Computed values

- ZrCrN2 in P-6m2: PBE (remark: doubtful) N(E) within ~0.2 eV of E_F 0.452 states/eV per atom
- GeSiCSn in P3m1, uniaxial strain ∥ [11-20]: -1.6%: PET-OMat-S (machine-learned potential) energy relative to the unstrained structure 2.178 meV per atom, stress along the uniaxial loading direction (positive for tension) -2.335 GPa
- Mn2SSe in P-6m2, +2% [1-100] uniaxial strain, lateral dimensions fixed: PBEsol average nearest-neighbour interatomic distance 2.498 Å, shortest center-to-vertex distance in the Se coordination polyhedron 2.582 Å, maximum first-shell Se–neighbour separation r_max 2.598 Å
- Al4P3As in Cm: PBE direction-averaged hole mass m_h (harmonic mean) 0.317 mₑ
- hexagonal diamond Si in P63/mmc: CHGNet 0.3.0 (machine-learned potential) cell volume per atom 20.3 A^3/atom; vs experiment: Si (Fd-3m): volume = 20.02 Å³/atom (300 K, diffraction)
- MgZn in R-3m: PBE formation energy from the elements 0.00 eV per atom; vs experiment: MgZn (phase not stated): formation enthalpy = -4 kcal/mol (298 K)
- Ti2Si4C5 in R-3m: rev-vdW-DF2 (remark: doubtful: it includes the strain energy of another functional's geometry) formation energy from the elements -0.27 eV per atom
- PbCdTe2 in I4/mcm: SevenNet-0 (machine-learned potential) cell volume per atom 31.7 A^3/atom
- CSi2N4 in P2_1/m: MACE-MPA-0 (machine-learned potential) cell volume per atom 9.2 A^3/atom
- EuAl2Si2 in P-3m1, cell parameters taken from CaAl2Si2: r2SCAN+rVV10 (remark: doubtful) N(E) within ~0.2 eV of E_F 0.509 states/eV per atom, electron spin polarization in an energy window around E_F 76.42 %
- Cu4In3GaO8 in P-3m1: MACE-MPA-0 (machine-learned potential) modulus of rigidity (Hill average) 35.36 GPa, modulus of elasticity (Hill average) 96.43 GPa, elastic tensor component C11 156.5 GPa, elastic tensor component C12 75.86 GPa, elastic tensor component C13 83.51 GPa, elastic tensor component C33 310.3 GPa
- CoB2SnO6 in R-3: PBE+U maximum atom-resolved spin moment 2.760 μ_B
- CdZnSnO4 in Imma, -0.8% isotropic strain within the (010) plane: PBEsol calculated minimum direct energy gap 0.476 eV
- Al2PSb in R3m, 8 GPa: PET-OMat-S (machine-learned potential) lowest Γ-point phonon frequency excluding acoustic modes (imaginary reported as negative) 50.96 cm^-1
- MnP in P6_3/mmc: PBE net magnetic moment μ 0.96 Bohr magnetons per atom; vs experiment: MnP (Pnma): saturation moment per atom = 0.65 μB (single crystal, 0 K)
- T′-La2CuO4, uniaxial strain ∥ [100]: +1.5%: PBEsol (remark: doubtful) N(E) within ~0.2 eV of E_F 0.140 states/eV per atom
- Zn2Ge2AsP3 in C2, 4.5 GPa: r2SCAN direction-averaged hole mass m_h (harmonic mean) 0.218 mₑ
- HfZr2TiN4 in C2/m, uniaxial strain ∥ [001]: +1%: r2SCAN lattice parameter a 10.52 Å, b-axis length 3.168 Å, c 5.558 Å, density 8.466 g/cm^3, average nearest-neighbour interatomic distance 2.219 Å, shortest center-to-vertex distance in the Hf coordination polyhedron 2.217 Å
- MgMnBO4 in Ccc2: r2SCAN net magnetic moment μ 0.00 Bohr magnetons per atom
- NbWMoS6 in Cm, +1% isotropic strain within the (100) plane: PBE+D3(BJ) calculated band gap 0.00 eV
- hcp Cu: PBE N(E) within ~0.2 eV of E_F 0.332 states/eV per atom, average band velocity magnitude at E_F 9.613 10⁵ m/s, modulus of rigidity (Hill average) 49.56 GPa, modulus of elasticity (Hill average) 132.8 GPa, elastic tensor component C11 209.7 GPa, elastic tensor component C12 118.1 GPa; vs experiment: Cu (Fm-3m): shear modulus = 45 GPa (approximate); Cu (fcc, Fm-3m): Young's modulus = 125 GPa (298 K)
- GaAl2BN4 in Cm: GW (G₀W₀@PBE) calculated band gap 4.33 eV
- ZrSiO4 in F-43m, cell parameters taken from TiSiO4: MACE-MPA-0 (machine-learned potential) (remark: without LO-TO splitting) highest optical phonon frequency at Γ 1230 cm^-1; vs experiment: unstrained ZrSiO4 (zircon, tetragonal, I41/amd): highest zone-centre phonon = 1008 cm⁻¹ (Raman spectroscopy)
- SrTiO3 in P4mm, 20 GPa: PBEsol cell volume per atom 10.8 A^3/atom; vs experiment: SrTiO3 (Pm-3m) at ambient pressure: volume = 11.85 Å³/atom (diffraction)
- rhombohedral BiFeO3 in R3c: PBEsol+U maximum atom-resolved spin moment 4.051 μ_B; vs experiment: ordered moment = 4.11 μB (rhombohedrally distorted perovskite, single crystal, for Fe)
- zinc-blende InP in F-43m: HSE06@PBE calculated band gap 1.08 eV; vs experiment: band gap = 1.34 eV (zincblende, 298 K, direct)
- B6As in R-3m: r2SCAN direction-averaged hole mass m_h (harmonic mean) 0.595 mₑ
- CoPt2Ni3Si6 in P4mm: SevenNet-l3i5 (machine-learned potential) lowest Γ-point phonon frequency excluding acoustic modes (imaginary reported as negative) 54.71 cm^-1
- ZrGeTi2O8 in P3, at 8 GPa: r2SCAN lattice parameter a 4.970 Å, c 9.927 Å, density 3.031 g/cm^3, average nearest-neighbour interatomic distance 1.769 Å, average distance from the Ti site to its 4 nearest neighbors 1.789 Å
- HfZrS4 in P-1: HSE06 calculated band gap 1.58 eV
- cubic BiAlO3, 2 GPa: PBEsol (remark: without LO-TO splitting) highest optical phonon frequency at Γ 718 cm^-1
- ZrP2S6 in Fdd2, cell parameters taken from TiP2S6: HSE06 calculated minimum direct energy gap 3.049 eV